crystal & symmetry & theory & remark & result & measured \\
\hline
tetragonal MgInVO₄ & No. 91 & r2SCAN+U shifted to the HSE06 gap & - & computed absorption onset energy minus bandgap 0.46 eV; direct optical absorption onset E_onset at 10 μm⁻¹ 4.53 eV; α_direct at λ = 589 nm 0.00 per μm; ideal solar cell efficiency for a 0.5 μm thick absorber with direct absorption only 6.0 % & - \\
HfCo2Zn & Fm-3m & r2SCAN & - & unscreened Drude plasma frequency ħω_p 3.40 eV; lowest-energy plasmon 16.20 eV; solar absorptivity of the opaque material 44 %; visible light transmittance of a 10 nm film 23 %; average imaginary part of the interband relative permittivity (800–2500 nm) 33 & - \\
Nb2NiSn & P4/mmm & r2SCAN & - & reflectance at 450 nm 46 %; reflectance at 550 nm 49 %; reflectance at 633 nm 53 %; reflectance at 650 nm 55 % & - \\
hexagonal SrPt₂Au₃ & No. 191 & r2SCAN & - & electronic density of states at the Fermi level N(EF) 0.37 per eV per atom & - \\
monoclinic Ta₂CoNi₆ & No. 12 & r2SCAN & - & Ni–Ni nearest-neighbor distance 2.48 Å; first-neighbor distance r(Ta–Co) 2.49 Å; first-neighbor distance r(Ta–Ni) 2.51 Å & - \\
tetragonal RbLaCu₂F₈ & No. 97 & r2SCAN shifted to the HSE06 gap & - & refractive index n (λ → ∞) 1.48; ε∞ 2.20; refractive index at a wavelength of 589 nm 1.49; zero-frequency electronic birefringence Δn(0) 0.018; Δn(589 nm) 0.019; V-number 79 & - \\
triclinic C₁₆H₂₀N₂O₆ & No. 2 & r2SCAN+rVV10 & - & volume per atom 8.8 Å³/atom & volume 9.45 Å³/atom (293 K, diffraction) \\
orthorhombic Cs₃InI₄ & No. 65 & r2SCAN+rVV10 shifted to the HSE06 gap & - & refractive index at 589 nm for light polarized along a 1.93; refractive index along the b axis at 589 nm 1.94; n (E ∥ c, λ = 589 nm) 1.94 & - \\
Sc2CuAuC & P4/mmm & r2SCAN & - & electronic density of states at the Fermi level N(EF) 0.51 per eV per atom & - \\
orthorhombic Ag₅Au₃ & No. 65 & r2SCAN & - & average imaginary part of the interband relative permittivity (800–2500 nm) 15 & - \\
orthorhombic Ba(H₂PO₂)₂ & No. 68 & r2SCAN+rVV10 & elastically unstable & elastic modulus c44 -4.1 GPa; elastic modulus c55 20.7 GPa; elastic modulus c66 17.1 GPa & - \\
orthorhombic La₃Ga₄Ge₄ & No. 71 & r2SCAN & - & unscreened Drude plasma frequency ħω_p 3.94 eV; lowest principal unscreened plasma frequency 3.67 eV; lowest-energy plasmon 13.61 eV; LSPR quality factor −ε′/ε″ (λ = 633 nm) 0.33; solar absorptivity of the opaque material 37 %; visible light transmittance of a 10 nm film 24 % & - \\
cubic AlCr₄S₈ & No. 216 & r2SCAN & - & Re(ε) at 633 nm 11; imaginary dielectric function ε2(633 nm) 4.4 & - \\
orthorhombic Ba₂MgZrS₅ & No. 36 & r2SCAN & - & r2SCAN band gap before spin-orbit correction 1.43 eV & - \\
monoclinic Rb₂Sc₂NpSe₆ & No. 12 & r2SCAN+rVV10 & - & volume per atom 30.3 Å³/atom & - \\
monoclinic AgMgInSe₃ & No. 8 & r2SCAN+rVV10 & - & first-neighbor distance r(Mg–Se) 2.53 Å; first-neighbor distance r(In–Se) 2.54 Å; first-neighbor distance r(Ag–Se) 2.63 Å & - \\
tetragonal Zr₂CrPt₉ & No. 123 & r2SCAN & - & density of states at the Fermi level with spin-orbit coupling 0.67 per eV per atom; cohesive energy Ec including the spin-orbit interaction 5.90 eV per atom & - \\
tetragonal K₂MoOCl₅ & No. 107 & r2SCAN+U+rVV10 & - & m* of holes parallel to the (001) plane 1.9 m0; m*h,∥c 1.1 m0 & - \\
triclinic C₁₇H₁₁N₂O₄Re & No. 2 & r2SCAN+rVV10 & - & energy above the convex hull 207 meV atom⁻¹; E_coh 5.53 eV per atom; calculated density 2.19 g/cm³; energy of formation including the spin-orbit interaction -0.219 eV per atom & - \\
Rh4PdPt3 & C2/m & r2SCAN & - & per-atom electron population of the occupied Rh(4d) states 8.2; barycentre of the filled part of the Rh 4d band referenced to the Fermi energy -2.78 eV; per-atom electron population of the occupied Pd(4d) states 9.2; barycentre of the filled part of the Pd 4d band referenced to the Fermi energy -3.32 eV; per-atom electron population of the occupied Pt(5d) states 8.8; barycentre of the filled part of the Pt 5d band referenced to the Fermi energy -3.84 eV & - \\
ScCu2Zn2 & I4/mmm & r2SCAN & - & Cu–Cu nearest-neighbor distance 2.34 Å; first-neighbor distance r(Cu–Zn) 2.48 Å; first-neighbor distance r(Sc–Cu) 2.84 Å & - \\
Ni2Se3 & P-31c & r2SCAN & - & electronic density of states at the Fermi level N(EF) 0.43 per eV per atom & - \\
tetragonal Tl₂HgSiSe₄ & No. 121 & r2SCAN+rVV10 & - & elastic modulus c11 48.4 GPa; elastic modulus c12 23.0 GPa; elastic modulus c13 19.7 GPa; elastic modulus c33 80.4 GPa; elastic modulus c44 10.4 GPa; elastic modulus c66 10.7 GPa & - \\
C10H8N4I4 & P-1 & r2SCAN+rVV10 & - & computed VBM–CBM gap 1.22 eV & - \\
Sr3Ga2Ge3 & Cmcm & r2SCAN & - & unscreened Drude plasma frequency ħω_p 1.83 eV; lowest principal unscreened plasma frequency 1.31 eV; lowest-energy plasmon 12.39 eV; solar absorptivity of the opaque material 53 %; visible light transmittance of a 10 nm film 24 %; width of the hyperbolic frequency range 0.00 eV & - \\
monoclinic ZnH₂Se₂O₈ & No. 14 & r2SCAN & - & volume per atom 12.2 Å³/atom & volume 12.20 Å³/atom (diffraction) \\
monoclinic Na₂CaNpO₄ & No. 10 & r2SCAN & - & electron DOS mass mde 2.4 m0; conduction band effective density of states Nc at room temperature 9.6e+19 per cm³; ΔE to next CB (same spin) 0.51 eV; opposite-spin CB edge relative to the overall CB minimum 0.33 eV; mh* 6.5 m0; hole DOS effective mass 7.0 m0 & - \\
Mg6In2Al & P-62m & r2SCAN & - & per-atom electron population of the occupied In(5s) states 1.6; barycentre of the filled part of the In 5s band referenced to the Fermi energy -5.70 eV; per-atom electron population of the occupied In(5p) states 3.4; barycentre of the filled part of the In 5p band referenced to the Fermi energy -2.61 eV; per-atom electron population of the occupied Al(3p) states 3.5; barycentre of the filled part of the Al 3p band referenced to the Fermi energy -2.59 eV & - \\
tetragonal Mn₂Ga & No. 139 & r2SCAN & - & calculated density 6.85 g/cm³ & - \\
tetragonal Nb₅Mo₄Pd & No. 123 & r2SCAN & - & elastic modulus c11 348 GPa; elastic modulus c12 162 GPa; elastic modulus c13 144 GPa; elastic modulus c33 342 GPa; elastic modulus c44 46.6 GPa; elastic modulus c66 49.5 GPa & - \\
CaNi2Ga5 & Immm & r2SCAN & metallic, and in good metals electrons carry most of the heat & bulk/shear modulus ratio 1.78; longitudinal acoustic velocity 4.88 km/s; transverse sound velocity 2.77 km/s; Debye sound velocity vD 3.08 km/s; characteristic Debye temperature Θ 361 K; κph,min 0.90 W m⁻¹ K⁻¹ & - \\
monoclinic YAgCl₄ & No. 10 & r2SCAN+rVV10 shifted to the HSE06 gap & - & direct optical absorption onset E_onset at 1 μm⁻¹ 4.95 eV; computed absorption onset energy minus bandgap 0.90 eV; direct optical absorption onset E_onset at 10 μm⁻¹ 5.09 eV; α_direct at λ = 589 nm 0.00 per μm; ideal solar cell efficiency for a 0.5 μm thick absorber with direct absorption only 0.0 % & - \\